First-principles data

In2Ge3Te3O18 (space group P-3c1) was studied in r²SCAN, where its mean atomic volume equals 11.8 Å³ per atom.
Within r²SCAN, UNpO6 (space group Fmmm) is found to have a mean atomic volume of 18.1 Å³ per atom.
Sn4Rh2NiMg2 (space group P-3m1) was studied in r²SCAN, where its mean atomic volume equals 20.3 Å³ per atom.
Within HSE06+D3, TlGaSe2 (space group I-4m2) is found to have a mean atomic volume of 25.0 Å³ per atom. As measured, TlGaSe2 (I4/mcm) has a volume of 26.01 Å³/atom (diffraction).
LiNaS (space group P4/nmm) was studied in r²SCAN, where its mean atomic volume equals 17.4 Å³ per atom.
Pa4Na (space group P4/nmm) was studied in r²SCAN, where its mean atomic volume equals 27.3 Å³ per atom.
Within r2SCAN+rVV10, LiGeBO4 (space group I-4) is found to have a mean atomic volume of 9.9 Å³ per atom. In the lab, it shows a volume of 9.99 Å³/atom (diffraction).
Within r²SCAN, Ba2Rh3Ir (space group R-3m) is found to have a mean atomic volume of 20.3 Å³ per atom.
Within r²SCAN, Ni2ZrCe (space group Pmmn) is found to have a mean atomic volume of 18.3 Å³ per atom.
PrScPt (space group I4/mmm) was studied in r²SCAN, where its mean atomic volume equals 24.4 Å³ per atom.
Within GGA-PBEsol, Cr2MnRu3Ge2 (space group P-4m2) is found to have a mean atomic volume of 12.6 Å³ per atom.
PtLaGeSi2 (space group P4/nmm) was studied in GGA-PBEsol, where its mean atomic volume equals 18.5 Å³ per atom.
BaTh4N5 (space group P4/nmm) was studied in r2SCAN+rVV10, where its mean atomic volume equals 18.1 Å³ per atom.
Li2La2Ge3 (space group Cmcm) was studied in GGA-PBE, where its mean atomic volume equals 21.9 Å³ per atom. Experimentally, Li2La2Ge3 (Cmcm) has a volume of 21.55 Å³/atom (200 K, diffraction).
AcS (space group Cmcm) was studied in r²SCAN, where its mean atomic volume equals 28.6 Å³ per atom.
Within r²SCAN, TlPd2Tm5 (space group P4/mmm) is found to have a mean atomic volume of 24.2 Å³ per atom.
K3WP3 (space group Cmce) was studied in r2SCAN+rVV10, where its mean atomic volume equals 29.4 Å³ per atom.
Within r²SCAN, Sr2MgF6 (space group C2/c) is found to have a mean atomic volume of 15.0 Å³ per atom.
Within r²SCAN, Th2ZnSb2N2 (space group P-4m2) is found to have a mean atomic volume of 23.4 Å³ per atom.
Within r²SCAN, AuAcSb (space group P6_3/mmc) is found to have a mean atomic volume of 29.3 Å³ per atom.
Within r²SCAN, RhPdCuSn (space group I-4m2) is found to have a mean atomic volume of 14.9 Å³ per atom.
rhombohedral BiAlO3 (space group R3c) was studied in r2SCAN+D4, where its mean atomic volume equals 11.0 Å³ per atom.
Within r²SCAN, SmScMg2 (space group Fm-3m) is found to have a mean atomic volume of 25.9 Å³ per atom.
RuIr2Si (space group I4/mcm) was studied in r²SCAN, where its mean atomic volume equals 13.6 Å³ per atom.
Within r²SCAN, GaNiLu3 (space group C2/m) is found to have a mean atomic volume of 22.0 Å³ per atom.
LaTeF (space group P4/nmm) was studied in r²SCAN, where its mean atomic volume equals 23.7 Å³ per atom.
Al4Th (space group Imma) was studied in BEEF-vdW, where its mean atomic volume equals 20.4 Å³ per atom.
EuF2 (space group Fm-3m) was studied in r²SCAN, where its mean atomic volume equals 16.3 Å³ per atom. When it is measured, the volume is 16.23 Å³/atom (diffraction).
Within r2SCAN+rVV10, NaN3 (sodium azide) (space group Cmce) is found to have a mean atomic volume of 14.1 Å³ per atom.
OsThSi3 (space group I4mm) was studied in r²SCAN, where its mean atomic volume equals 17.9 Å³ per atom.
IrNi3Co2P3 (space group Amm2) was studied in LDA, where its mean atomic volume equals 10.9 Å³ per atom.
Within r2SCAN+rVV10, Zr2TaNb (space group Immm) is found to have a mean atomic volume of 19.9 Å³ per atom.